## Si₃N₄, (0001) slab, about 7 Å thick
HSE06@PBE results
ionisation energy: 6.68 eV

## chalcopyrite MgSiAs₂, neutral Si-on-As antisite, 32-atom cell, from the pure elements
DFT-PBEsol results
E_form: 1.73 eV

## cubic CdTe, (110) face, 14.0 Å film
PW91 results
computed minimum direct energy gap: 1.224 eV
measured: bulk CdTe (zinc blende, F-43m): band gap = 1.5 eV

## fcc Co, (110) face, 7.5 Å film
DFT-PBE results
density of states N(E) averaged over approximately EF ± 0.2 eV: 1.131 states/eV per atom
DOS spin polarization near EF: -73.96 %
maximum spin magnetic moment on a single atom: 1.835 μ_B

## orthorhombic CsNa₂BO₃ [Pmmn, No. 59]
SevenNet-l3i5+D3(BJ) (machine-learned potential) results
mean atomic volume: 14.4 A^3/atom
measured: volume = 14.52 Å³/atom (diffraction)

## tetragonal PbTi₂SnO₆ [P4mm, No. 99], F at the O position (1-fold site), 8.33% F
DFT-PBEsol results
remark: doubtful
total magnetization of the cell: 0.156 μ_B
maximum spin magnetic moment on a single atom: 0.050 μ_B

## LaCo2Ge2 [I4/mmm], (100) surface, 4.0 Å film
DFT (r2SCAN) results
γ_surf: 1.51 J m⁻²

## hexagonal WSeTe [P6₃mc, No. 186], ultrathin sheet, 3 layers
DFT (LDA) results
remark: doubtful
ionisation energy: 3.59 eV

## rock-salt AgCl [Fm3̄m, No. 225]
DFT-PBE results
computed minimum direct energy gap: 2.900 eV
measured: smallest direct gap = 5.15 eV

## BiInO3 [R32], neutral Bi-on-In antisite, 30-atom cell, from the pure elements
DFT (r2SCAN) results
remark: doubtful: it includes the strain energy of another functional's geometry
E_form: 1.24 eV

## rhombohedral ordered Ga₀.₈Al₀.₂Sb [R3m, No. 160], (112̄0) face, 6.5 Å film
PBE+D3 results
remark: doubtful
vacuum work function: 4.49 eV

## trigonal HfPt₂SeTe₅ [P3m1, No. 156]
r²SCAN+rVV10 results
density of states N(E) averaged over approximately EF ± 0.4 eV: 0.233 states/eV per atom

## gamma-Ge₃N₄
DFT (LDA) results
lattice parameter a: 8.175 Å
measured: a = 8.213 Å (γ, spinel)

## orthorhombic Ti₂N₂O [Cmc2₁, No. 36]
PBEsol+U results
remark: doubtful
hole effective mass (harmonic mean over directions): 2.062 m₀

## cubic CaMg₃Se₄ [Pm3̄m, No. 221]
SevenNet-0 (machine-learned potential) results
mean atomic volume: 22.5 A^3/atom

## alpha-cristobalite SiO₂ [P4₃2₁2, No. 96], (100) face, 5.1 Å film
MACE-MPA-0 (machine-learned potential) results
γ_surf: 0.66 J m⁻²
measured: SiO2 (amorphous, fused silica): mean surface energy = 0.3 J/m² (approximate, solid-vapour)